Computed values

PtNaCsAs₂ (Cmcm, orthorhombic), (100) surface, t_film = 10.2 Å by r²SCAN -> calculated Eg^dir 0.307 eV
AuZrGe₂ (P4/nmm, tetragonal), Al_Ge (next to 4 Ge and 4 Zr), 1-in-16 replacement by r²SCAN -> length of lattice vector a 3.911 Å, c 9.474 Å, avg. dopant–NN distance (8 neighbors) 2.849 Å, relative change in volume per atom -0.084 %
NbVO₄ (Cmm2, orthorhombic), (010) surface, t_film = 10.0 Å by HISS -> total magnetic moment per atom 0.33 μB/atom
Y₃MgN (R3̄c, rhombohedral), (101̄0) surface, t_film = 7.9 Å by HSE (remark: doubtful: it includes the strain energy of another functional's geometry) -> surface energy γ 1.21 J/m2
chalcopyrite InCuSe₂ (I4̄2d, tetragonal), Hf_In, 1-in-8 replacement by HSE -> calculated largest gap near EF 0.910 eV, calculated energy gap between occupied and unoccupied states 0.000 eV; vs observed: undoped InCuSe2 (chalcopyrite, I-42d): band gap = 1.05 eV (direct)
ZnCo₃ (P6̄m2, hexagonal) by r²SCAN -> density of states N(E) averaged over approximately EF ± 0.4 eV 0.731 states/eV per atom, spin polarization P close to the Fermi level -61.63 %, maximum atom-resolved spin moment 1.937 Bohr magnetons
BaInGe (P3m1), (11-20) surface, 6.8 Å film by mBEEF -> density of states N(E) averaged over approximately EF ± 0.2 eV 0.448 states/eV per atom
Ga2TeSe (Pnma), sheet, 1 layer by rVV10 -> calculated Eg^dir 1.445 eV; vs observed: GaTe0.5Se0.5 (alloy, monoclinic, C2/m): band gap = 1.8 eV (nanostructure, photoluminescence)
ordered CdS₀.₆Se₀.₄ (Immm, orthorhombic), Cl_S (site 1 of 2), 1-in-9 replacement by GGA-PBEsol (remark: doubtful: it relaxed to a cell whose proportions differ from the given one's by over 8%) -> substitution energy E_sub -0.79 eV
Sn₂ZnNa₂S₆ (Fdd2, orthorhombic), Li_Na, 1-in-8 replacement by r2SCAN+rVV10 -> substitution energy E_sub 0.13 eV
RuSr₂H₆ (Fm3̄m, cubic), (110) surface, t_film = 5.3 Å by TPSS (remark: doubtful: it includes the strain energy of another functional's geometry) -> surface energy γ 0.65 J/m2
PdMo₂V₃ (P4/mmm, tetragonal), Mo_V[0] (next to 4 Mo, 4 Pd and 6 V), 24-atom supercell by GGA-PBEsol -> density of states N(E) averaged over approximately EF ± 0.4 eV 0.955 states/eV per atom
Mn2AlSi (I4/mmm), (100) surface, 5.6 Å film by HISS (remark: doubtful: it includes the strain energy of another functional's geometry) -> surface energy γ 0.70 J/m2
alpha-P₃N₅ (C2/c, monoclinic), C_N (site 2 of 3), 1-in-20 replacement by BLYP (remark: doubtful: it includes the strain energy of another functional's geometry) -> substitution energy E_sub 3.11 eV
Ta₅BGe₃ (P6₃/mcm, hexagonal), Vac_Ge[0], 36 atoms per supercell, pure elements as reference by r²SCAN -> defect formation energy 2.32 eV
WCrO4 (Cmmm), Sb substituting for W, 1 in 4 by HSE (remark: not the ground state; doubtful: the cells may differ in a second way, such as a distortion that only some of them made, so their differences needn't come from the stated change) -> density of states N(E) averaged over approximately EF ± 0.4 eV 0.004 states/eV per atom, total magnetic moment per cell 13 Bohr magnetons
ScNaRb₂Br₆ (I4/m, tetragonal) by HSE -> calculated largest gap near EF 4.635 eV, calculated energy gap between occupied and unoccupied states 4.635 eV
Fe2Al (I4/mmm), (101) surface, 13.6 Å film by HISS -> WF 3.74 eV
Co₃Fe₂Mn₂ (I4/mmm, tetragonal) by MEAM (force field) -> bulk modulus K 177 GPa
Al₂Cu₃Pt₂ (R3m, rhombohedral), (112̄0) surface, t_film = 4.1 Å by HSE -> density of states N(E) averaged over approximately EF ± 0.2 eV 0.431 states/eV per atom
WV₉ (P2₁/m, monoclinic), (100) surface, t_film = 14.0 Å by r²SCAN -> surface energy γ 3.09 J/m2
Mn₄WV₃ (Pmmm, orthorhombic) by r²SCAN -> length of lattice vector a 2.895 Å, unit-cell parameter b 4.096 Å, c 8.165 Å, crystal density 9.544 g/cc, nearest-neighbor distance averaged over all atoms 2.476 Å, mean W–neighbor distance (8 nearest neighbors) 2.522 Å
AlIr₂TiY (I4̄m2, tetragonal), (100) surface, t_film = 6.0 Å by LDA (remark: doubtful: it includes the strain energy of another functional's geometry) -> surface energy γ 2.08 J/m2
Ti₃Zr₃Ge₂Si (P31m, trigonal), Sb_Ge, 1-in-12 replacement by GGA-PBEsol -> substitution energy E_sub 0.16 eV